{"compound": "B1 barium oxide", "experiment": "a = 5.539 Å (NaCl type, 298 K)", "method": "DFT-HSE06", "lattice constant a [Å]": 5.532}
{"compound": "zinc-blende boron arsenide", "experiment": "smallest direct gap 4.12 eV (298 K, ellipsometry)", "method": "rev-vdW-DF2", "computed least direct gap [eV]": 3.27}
{"compound": "K3Ta2AsSe11", "space_group": "Cc", "method": "rVV10", "energy of formation [eV/atom]": -0.7}
{"compound": "cubic calcium zirconate", "space_group": "Pm-3m, #221", "experiment": "CaZrO3 (Pnma): formation enthalpy -1767 kJ/mol (298 K, Kubaschewski's thermochemical tables)", "method": "MACE-MPA-0 (a learned potential that was trained on PBE), at its own relaxed structure and not DFT's", "energy of formation [eV/atom]": -3.0}
{"compound": "NiSO4", "space_group": "Cmcm", "method": "PBE0", "remark": "in its own antiferromagnetic order", "net moment [μB/atom]": 0.0}
{"compound": "zinc-blende beryllium sulfide", "experiment": "band gap 5.5 eV", "method": "B3LYP", "computed band gap [eV]": 4.8}
{"compound": "AlOCl", "space_group": "Pmmn", "experiment": "volume 16.71 Å³/atom (diffraction)", "method": "SCAN", "volume [Å³/atom]": 15}
{"compound": "β-Ag8SnSe6", "system": "on the r2SCAN structure", "experiment": "band gap 0.8 eV (powder, optical absorption)", "method": "r²SCANh", "remark": "it relaxed far from the starting structure", "computed band gap [eV]": 0.9}
{"compound": "L21 Cu2MnAl", "experiment": "ordered moment 4 μB (Heusler, for Mn)", "method": "HSEsol", "spin moment of Mn [μB]": 4.07}
{"compound": "cyanospinel potassium tetracyanozincate", "method": "DFT-PBEsol", "bulk modulus [GPa]": 18}
{"compound": "arsenic pentoxide", "space_group": "P2_12_12_1, #19", "experiment": "a = 4.626, b = 8.45, c = 8.646 Å (diffraction, on the paper's own axes)", "method": "DFT-PBEsol", "lattice constant a [Å]": 4.640, "lattice constant b [Å]": 8.583, "lattice constant c [Å]": 8.677}
{"compound": "SrGeO3", "space_group": "Pm-3m", "experiment": "bulk modulus 194 GPa (powder X-ray diffraction in a diamond anvil cell)", "method": "r²SCAN+rVV10", "bulk modulus [GPa]": 199}
{"compound": "(NH4)6Sb4(SO4)3F12", "space_group": "P3, #143", "method": "RPBE", "remark": "it relaxed far from the starting structure", "volume [Å³/atom]": 13}
{"compound": "monticellite (CaMgSiO4)", "space_group": "Pnma", "experiment": "bulk modulus 113 GPa (monticellite, single crystal, pressure derivative assumed 4, static compression XRD)", "method": "DFT-HSE06", "bulk modulus [GPa]": 108}
{"compound": "high-temperature Ru2Ge3", "experiment": "volume 14.76 Å³/atom (diffraction)", "method": "HSEsol", "volume [Å³/atom]": 15}
{"compound": "NaAlGe", "space_group": "P4/nmm, #129", "experiment": "a = 4.164, c = 7.427 Å (diffraction)", "method": "vdW-DF3-opt2", "lattice constant a [Å]": 4.158, "lattice constant c [Å]": 7.343}
{"compound": "hexagonal MnPtGa", "space_group": "P6_3/mmc, #194", "method": "DFT-PBEsol", "spin moment of Mn [μB]": 3.40}
{"compound": "barium zinc pyrophosphate", "space_group": "P-1, #2", "experiment": "volume 13.01 Å³/atom (diffraction)", "method": "revPBE", "volume [Å³/atom]": 15}
{"compound": "Sr2InNbO6", "space_group": "P2_1/c, #14", "method": "RPBE", "remark": "of the electrons alone, at long wavelengths", "refractive index": 2.18, "birefringence": 0.00942}
{"compound": "YNiGe3", "space_group": "Cmmm", "experiment": "Debye temperature 236 K (from the heat capacity, on a single crystal)", "method": "r²SCAN+rVV10", "longitudinal speed of sound [km/s]": 5.46, "transverse speed of sound [km/s]": 3.21, "Debye temperature [K]": 405}
{"compound": "B1 chromium nitride", "experiment": "a = 4.15 Å (B1-NaCl, bulk)", "method": "DFT (LDA)", "lattice constant a [Å]": 4.020}
{"compound": "BiSbTeSe2", "space_group": "R3m, #160", "experiment": "a = 4.16, c = 29.41 Å (powder XRD of crushed crystals)", "method": "r²SCAN+D3", "lattice constant a [Å]": 4.171, "lattice constant c [Å]": 29.808}
{"compound": "Ta2AlC MAX phase", "space_group": "P6_3/mmc, #194", "method": "HSEsol", "remark": "the same as without the splitting, since it is a metal in HSEsol", "highest phonon at Γ with LO-TO splitting [cm⁻¹]": 705}
{"compound": "palladium hydride", "space_group": "Fm-3m, #225", "method": "optB86b-vdW", "isotropic shear modulus [GPa]": 40.0, "isotropic Young's modulus [GPa]": 112, "isotropic Poisson's ratio": 0.400, "elastic constant C11 [GPa]": 215, "elastic constant C12 [GPa]": 173, "elastic constant C13 [GPa]": 173}